Computed values

At the PET-OMAD-S (machine-learned potential) level, In3Ga4AlSb8 (Pm) shows a V/N of 30.8 Å^3/atom.
According to PBEsol, MgZr3O (Cmcm) has a V/N of 18.1 Å^3/atom.
At the PBEsol level, Pb2ZnS2Se (Cmc21) shows a V/N of 27.8 Å^3/atom.
At the rev-vdW-DF2 level, Ta2Te8ICl (C2) shows a V/N of 30.8 Å^3/atom.
According to GFN1-xTB (tight binding), Ga4As3Sb (P-43m) has a V/N of 25.3 Å^3/atom.
According to r²SCAN, stannite Ag2ZnSiSe4 (I-42m) (under biaxial strain of -1.5% in the (001) plane) has a V/N of 23.8 Å^3/atom.
According to GFN1-xTB (tight binding), SbAl4PAs4 (R3m) has a V/N of 22.8 Å^3/atom.
At the HSE06+D3 level, SiCl4 (I-43m) (at 0.5 GPa) shows a V/N of 32.7 Å^3/atom.
At the MACE-MPA-0 (machine-learned potential) level, CrAlF6 (Fm-3m) shows a V/N of 13.4 Å^3/atom.
According to r²SCAN+D3(BJ), C8H26Al2N4 (P-1) has a V/N of 8.2 Å^3/atom.
At the PBEsol level, VGe2 (I4/mmm) shows a V/N of 14.3 Å^3/atom.
At the r²SCAN level, ScSbS (P4/nmm) (+4.5% uniaxial strain parallel to [001]) shows a V/N of 22.5 Å^3/atom.
According to PET-OMat-S (machine-learned potential), CaAuSb (P6_3mc) (under biaxial strain of +1.6% in the (10-10) plane) has a V/N of 26.0 Å^3/atom. In the lab, unstrained CaAuSb (P63/mmc) shows a volume of 23.85 Å³/atom (diffraction).
According to PBEsol, GaAl3P4 (Pmm2) (under biaxial strain of -0.75% in the (100) plane) has a V/N of 20.2 Å^3/atom.
According to HSE06, TlSnSbBr6 (P312) has a V/N of 39.3 Å^3/atom.
At the PBEsol level, Mn2B (I4/mcm) shows a V/N of 8.6 Å^3/atom. In experiments on it, the volume is 9.29 Å³/atom (diffraction).